{"compound": "LiNbO2", "space_group": "P63/mmc", "system": "-2% biaxial strain in the (10-10) plane", "method": "SOGGA", "static dielectric constant": 13.4}
{"compound": "monoclinic ordered Ga0.5Al0.5N", "space_group": "Cm, No. 8", "method": "DFT (PBEsol)", "static dielectric constant": 9.5}
{"compound": "monoclinic RbAg2AuS2", "space_group": "C2/m, No. 12", "system": "-1.6% (010) biaxial strain", "method": "r2SCAN meta-GGA", "static dielectric constant": 7.7}
{"compound": "rhombohedral MgInGaHfO6", "space_group": "R3, No. 146", "method": "r2SCAN meta-GGA", "static dielectric constant": 14.4}
{"compound": "scheelite-type scandium vanadate", "space_group": "I4_1/a, No. 88", "system": "-1% (110) biaxial strain", "method": "DFT (PBEsol)", "static dielectric constant": 23.5}
{"compound": "orthorhombic La2OTeS", "space_group": "Ima2, No. 46", "method": "r2SCAN meta-GGA", "static dielectric constant": 33.3}
{"compound": "tetragonal magnesium tantalate", "space_group": "P4_2/mnm, No. 136", "system": "+1.5% (001) biaxial strain", "method": "r2SCAN meta-GGA", "static dielectric constant": 33.5, "measured": "unstrained MgTa2O6 (P42/mnm): static permittivity 30.5 (powder, microwave dielectric measurement)"}
{"compound": "monoclinic SrZnAl2O5", "space_group": "C2, No. 5", "method": "DFT (PBEsol)", "static dielectric constant": 14.4}
{"compound": "rhombohedral SrNiF6", "space_group": "R-3, No. 148", "method": "r2SCAN meta-GGA", "static dielectric constant": 6.5}
{"compound": "BaMg2SeS2", "space_group": "Immm", "system": "+1.5% uniaxial strain along [001]", "method": "r2SCAN meta-GGA", "static dielectric constant": 14.3}
{"compound": "monoclinic Ca4SOF4", "space_group": "C2/m, No. 12", "method": "r2SCAN meta-GGA", "static dielectric constant": 24.7}
{"compound": "tetragonal AlHfTaO6", "space_group": "P4_2nm, No. 102", "system": "lattice parameters set to ScHfTaO6 values", "method": "r2SCAN meta-GGA", "static dielectric constant": 51.0}
{"compound": "orthorhombic GaAl2P3", "space_group": "Imm2, No. 44", "method": "DFT (PBEsol)", "static dielectric constant": 11.2}
{"compound": "monoclinic BeZnCdS2Se", "space_group": "P2_1, No. 4", "method": "r2SCAN meta-GGA", "static dielectric constant": 9.2}
{"compound": "tetragonal CdSiN2", "space_group": "I-42d, No. 122", "system": "at a pressure of 5 GPa", "method": "r2SCAN meta-GGA", "static dielectric constant": 10.5}
{"compound": "trigonal BaBiSbO6", "space_group": "P312, No. 149", "system": "lattice parameters set to BaBiAsO6 values", "method": "r2SCAN meta-GGA", "static dielectric constant": 9.6}